DFT results

Crystal; Symmetry; System; experiment; Functional; Remark; Result
La4Be61Si6; No. 150; species: O2; -; r2SCAN meta-GGA; -; "energy release (−ΔE) on reactive uptake of O2 11.91 eV per molecule; first-step O2 uptake by mass 74.1 %"
LiMgZr2Pd2; P4mm; -; -; r2SCAN meta-GGA; -; heat of formation -0.5 eV per atom
GaAlTeO6(110) surface; No. 102; -; -; r2SCAN meta-GGA; -; surface formation energy 1.4 J/m^2
K3Ti8O8N4; P-3m1; -; -; r2SCAN meta-GGA; -; mean atomic volume 12 A^3/atom
Ba21OSe6S8F12(2-1-14) surface; No. 162; -; -; the study of adsorption in HSE06 (starting from r²SCAN's structures); at this coverage; ΔE_H* (HSE06) 0.11 eV
BaMn(BO3)2; No. 148; neutral O vacancy, O-rich conditions; -; r²SCAN+rVV10; -; E_f 2.8 eV
Hf3In2C2; No. 164; -; -; r2SCAN meta-GGA; -; total magnetic moment per atom 0.0 μB per atom
AuP5O13; No. 7; H in an interstitial position; -; the study of a defect (r²SCAN+rVV10, against HSE06's band edges); -; mid-gap defect formation energy in the most favourable chemical-potential limit 0.77 eV
TlScHfSe4; Pnma; -; -; HSE06 hybrid DFT; -; theoretical minimum vertical gap between the valence and conduction bands 1.58 eV
ordered GeTe0.4S1.6; No. 81; -; -; DD-r²SCANH with spin-orbit coupling; -; theoretical band gap Eg 3.4 eV
lutetium pyrogermanate; No. 92; -; volume = 12.57 Å³/atom (diffraction); B3LYP; -; mean atomic volume 13 A^3/atom
PbIr2S4; No. 227; -; -; r2SCAN meta-GGA; -; bulk modulus 109 GPa